Calculated properties

We ran LAK on ordered W0.75Mo0.25Te2 (P-6m2) (remark: doubtful: it includes the strain energy of another functional's geometry) and found that its formation energy per atom is -0.02 eV/atom.
We ran PBE+D3(BJ) on NbMoS2Se2 (P-6m2) and found that its formation energy per atom is -0.93 eV/atom.
When antifluorite Mg2Si is calculated with BLYP+D3(BJ), the formation energy per atom is -0.22 eV/atom. In experiments on it, the formation enthalpy is -67 kJ/mol.
We ran PBE+D3(BJ) on ordered Sn0.5Ge0.5O2 (Cmmm) (remark: doubtful: it includes the strain energy of another functional's geometry) and found that its formation energy per atom is -1.71 eV/atom.